Computed values

Formula	Space group	System	Functional	Remark	Result	expt.
InSc₃N₄	Pmmm, #47	-	GGA-PBE	-	lowest optical phonon at the zone centre (negative if imaginary) 119.9 cm⁻¹	-
Mg₂AsBr	R3m, #160	-	PET-OMat-S (machine-learned potential)	without LO-TO splitting	highest zone-center phonon 332 cm⁻¹	-
Nb₄HfC₂N₃	R3m, #160	-	PET-OMat-S (machine-learned potential)	without LO-TO splitting	highest zone-center phonon 652 cm⁻¹	-
IrTaS₄	Pmn2₁, #31	under biaxial strain of -0.8% in the (001) plane	PBE+D3(BJ)	-	volume 18 Å³ per atom	-
Ge₃Hf₃N₈	Pm, #6	-	mBJ	doubtful	hole mass (harmonic mean over directions) 2.347 m_e	-
Al₃YO₆	C2/m, #12	under biaxial strain of +1.5% in the (001) plane	HSE06@PBE	-	calculated band gap 5.9 eV	-
SnSrSe₂	Fd3̄m, #227	-	GGA-PBE	-	electron effective mass 0.26 electron masses	-
zinc-blende cadmium selenide	F4̄3m, #216	-	PBE0	-	calculated band gap 2.1 eV	band gap 1.7 eV (zincblende, 300 K)
TiSiC₂	P6̄m2, #187	-	rev-vdW-DF2	-	elastic constant C33 182.4 GPa; elastic constant C44 80.18 GPa; Poisson's ratio (Hill average) 0.355	-
Sn₂Au₂CuMn₃	Amm2, #38	ε_[100] = +2%, uniaxial	rSCAN	-	density of states within about 0.2 eV of the Fermi level 0.510 states/eV per atom; spin polarisation near the Fermi level -41.46 %; largest spin moment on one atom 3.782 μB	-
BN	P-6m2	+1.5% biaxial strain in the (0001) plane	LDA	doubtful	electron effective mass 0.80 electron masses	-
ZnPtY₂	P4/mmm, #123	under biaxial strain of +1% in the (001) plane	SevenNet-l3i5 (machine-learned potential)	-	energy relative to the unstrained cell 1.300 meV/atom; mean in-plane stress, positive in tension 0.935 GPa	-
Ga₇InSe₈	P3m1, #156	under biaxial strain of -1.5% in the (0001) plane	HSE06@PBE	-	calculated smallest direct gap 1.684 eV	-
alpha-silicon nitride	P31c, #159	ε_[112̄0] = +1.6%, uniaxial	GFN1-xTB (tight binding)	-	electron effective mass 0.83 electron masses	Si3N4 (amorphous): electron mass 0.5 m_e (film, approximate value)
Ni	Fm-3m	-	PET-OMat-S (machine-learned potential)	-	volume 11 Å³ per atom	volume 10.94 Å³/atom (293 K, diffraction)
CrGaS2I2	Pmm2	-	LDA	-	calculated band gap 0.3 eV	-
GeSi6	R3m	+2% biaxial strain in the (0001) plane	GGA-PBEsol	-	lattice constant a 3.943 Å; lattice constant c 65.66 Å; density 2.717 g/cm³; mean distance to the nearest neighbour 2.368 Å; shortest distance from Ge to its first shell of neighbours 2.405 Å; longest distance from Ge to its first shell of neighbours 2.411 Å	-
SnGeO₄	Cmmm, #65	uniaxially strained by +2.4% along [010], zero transverse strain	PET-OMat-S (machine-learned potential)	without LO-TO splitting	highest zone-center phonon 711 cm⁻¹	-
Mg₆S₅Te	P3m1, #156	-	PET-OMat-S (machine-learned potential)	-	lowest optical phonon at the zone centre (negative if imaginary) 32.99 cm⁻¹	-
fcc titanium	-	-	CHGNet 0.3.0 (machine-learned potential)	-	longitudinal speed of sound in a polycrystal 4.484 km/s; transverse speed of sound in a polycrystal 1.153 km/s; elastic Debye temperature 151.1 K	Ti (P63/mmc): longitudinal speed of sound 6130 m/s (293 K), transverse speed of sound 3.125 km/s (polycrystal, 295 K); Ti (α, A3, P63/mmc): Debye temperature 415 K
Ni₂Pd₇La₂Sb₃	Cmcm, #63	-	GGA-PBE	-	lattice constant a 13.72 Å; lattice constant b 7.956 Å; lattice constant c 9.658 Å	-
MnHf	Pm3̄m, #221	-	AM05	doubtful: the cell isn't fully relaxed	volume 15 Å³ per atom	-
Al₂Ga₂La₃Cl	Cm, #8	ε_[010] = +1.6%, uniaxial	GGA-PBEsol	-	volume 24 Å³ per atom	-
CoPdNi2	Pmm2	-	GGA-PBEsol	without LO-TO splitting	highest zone-center phonon 279 cm⁻¹	-
GeSiCSn	Pmm2, #25	at 15 GPa	GGA-PBEsol	-	longest distance from C to its first shell of neighbours 1.833 Å; change in volume -12.15 %	-
Nd2V2O7	Fd-3m	+3% biaxial strain in the (001) plane	GGA-PBEsol	-	volume 12 Å³ per atom	-
NaMoS3	Pm-3m	at 3 GPa	LDA	without LO-TO splitting	highest zone-center phonon 405 cm⁻¹	-
WV₇CN₅	Amm2, #38	sheared by +5.4% between the [100] and [010] axes	r²SCAN	-	mean distance to the nearest neighbour 1.977 Å; shortest distance from C to its first shell of neighbours 1.878 Å; longest distance from C to its first shell of neighbours 2.096 Å	-
MgZn5O6	P3m1	-	LDA	-	volume 11 Å³ per atom	-
Ni₃CoFe₄	I4/mmm, #139	ε_[001] = +3%, uniaxial	SevenNet-0 (machine-learned potential)	-	energy relative to the unstrained cell 3.113 meV/atom; uniaxial stress, positive in tension 3.052 GPa	-
PdTi	Pm-3m	on the lattice of CoTi	GGA-PBE	-	density of states within about 0.2 eV of the Fermi level 1.345 states/eV per atom; mean Fermi velocity 4.191 10⁵ m/s; elastic constant C11 255.2 GPa; elastic constant C12 358.6 GPa; elastic constant C44 90.60 GPa	-
MnCd₄Se₅	R3m, #160	at 1 GPa	GGA-PBEsol	-	lattice constant a 4.251 Å; lattice constant c 51.75 Å; density 5.534 g/cm³; mean distance to the nearest neighbour 2.581 Å; shortest distance from Mn to its first shell of neighbours 2.479 Å; longest distance from Mn to its first shell of neighbours 2.537 Å	-